PBEsol run on Lu2Sc2Sn3 in No. 187, under an applied pressure of 6 GPa finished: lattice constant a = 4.856 Å, c-axis lattice parameter = 9.188 Å, theoretical density = 7.045 g/cm3, mean nearest-neighbour distance = 2.845 Å, Sn-site bond distance averaged over the first neighbor shell = 2.922 Å
rev-vdW-DF2 run on orthorhombic GeSe finished: atomic volume = 23.6 Å3/atom; vs experimental value: volume 22.91 Å³/atom (diffraction)
PBE run on InAl4P3As2 in No. 160, +1.6% (0001) biaxial strain finished: average electron effective mass = 0.36 m₀
MACE-MPA-0+D3(BJ) (machine-learned potential) run on monoclinic NiP2, -0.8% (100) biaxial strain finished: strain energy E_s = 2.524 meV/atom, mean in-plane stress (negative in compression) = -3.618 GPa
r2SCAN run on SnWSe4, two-dimensional crystal (remark: doubtful) finished: vacuum work function = 5.48 eV
PBE run on ZrNb2N3 in No. 71, in the unit cell of TaNb2N3 finished: density of states N(E) averaged over approximately E_F ± 0.2 eV = 0.383 states/eV per atom
optB88-vdW run on Ta2NbW2C5 in No. 12, +1.5% uniaxial deformation along [001] finished: density of states N(E) averaged over approximately E_F ± 0.2 eV = 0.417 states/eV per atom
PBEsol run on Sb3N5 in No. 63 finished: atomic volume = 13.7 Å3/atom
PET-OMat-S (machine-learned potential) run on Ag3TaSe2Te2 in Cmm2 finished: Hill-averaged shear modulus G_H = 9.19 GPa, polycrystalline Young's modulus (Hill) = 23.69 GPa, Poisson's ratio (Voigt–Reuss–Hill average) = 0.288, speed of sound (longitudinal, polycrystalline) = 2.289 km/s, v_t (polycrystal) = 1.248 km/s, Debye temperature (elastic) = 130.2 K
PBEsol run on Sr2FeTaO6 in No. 123, +6.75% [100]/[001] shear strain finished: density of states N(E) averaged over approximately E_F ± 0.2 eV = 0.265 states/eV per atom, spin polarization near the Fermi level = -42.66 %, maximum atom-resolved spin moment = 3.035 Bohr magnetons, strain energy E_s = 14.75 meV/atom, shear component of the stress tensor = 5.702 GPa
PBE run on chalcopyrite CuInS2 in No. 122, -1% (001) biaxial strain finished: atomic volume = 21.7 Å3/atom; vs experimental value: unstrained CuInS2 (I-42d): volume 21.04 Å³/atom (diffraction)
PBEsol run on In2AlAs3 in No. 119 finished: calculated energy band gap = 0.29 eV
PET-OMAD-S (machine-learned potential) run on TiWN in No. 156, +3% uniaxial deformation along [0001] finished: atomic volume = 12.0 Å3/atom
PBE run on GeTiO3 in No. 38 finished: formation energy per atom = -2.17 eV atom⁻¹
MACE-MPA-0 (machine-learned potential) run on PdSi in No. 198 finished: formation energy per atom = -0.40 eV atom⁻¹; vs experimental value: PdSi (Pnma): formation enthalpy -57.7 kJ/mol, or -0.299 eV/atom (298 K)
PBE run on RuCo4Cu in No. 12, -2.4% uniaxial deformation along [100] finished: atomic volume = 11.4 Å3/atom
PBE+D3 run on ordered InP0.5Sb0.5 in No. 115, 33% unlike-species pairs, P-4m2 ordering (remark: doubtful: it includes the strain energy of another functional's geometry) finished: energy relative to the Pmm2 ordering = -3.492 meV/atom
PBEsol run on 4H-Ge in P63/mmc, +0.75% biaxial strain in the (10-10) plane finished: strain energy E_s = 1.224 meV/atom, mean in-plane stress (negative in compression) = 1.140 GPa
PBE run on BaSrHfPbO6 in Pmm2 finished: theoretical density = 7.721 g/cm3, mean nearest-neighbour distance = 2.239 Å, lattice constant a = 5.965 Å, cell parameter along the b axis = 5.996 Å, c-axis lattice parameter = 4.249 Å, mean distance between the lead site and the 5 closest atoms = 2.152 Å
PBE run on HfZrCN in No. 160 finished: density of states N(E) averaged over approximately E_F ± 0.2 eV = 0.250 states/eV per atom
PBEsol run on Hf2Sn2SeS7 in No. 1, +1.5% (001) biaxial strain finished: lattice constant a = 6.021 Å, cell parameter along the b axis = 6.463 Å, c-axis lattice parameter = 6.349 Å, theoretical density = 6.040 g/cm3, mean nearest-neighbour distance = 2.554 Å, d_min(S–first shell) = 2.507 Å
PET-OMAD-S+D3(BJ) (machine-learned potential) run on Bi2SbSe3 in No. 156, under biaxial strain of +2% in the (0001) plane, other dimensions fixed finished: strain energy E_s = 6.763 meV/atom, mean in-plane stress (negative in compression) = 1.944 GPa
PBE0@PBE run on CsPbCl3 in Pnma finished: calculated min. direct gap = 5.171 eV
r²SCAN+D3(BJ) run on ScAl2B3N6 in No. 187, in the unit cell of GaAl2B3N6 finished: mean nearest-neighbour distance = 1.666 Å, mean distance between the scandium site and the 3 closest atoms = 1.661 Å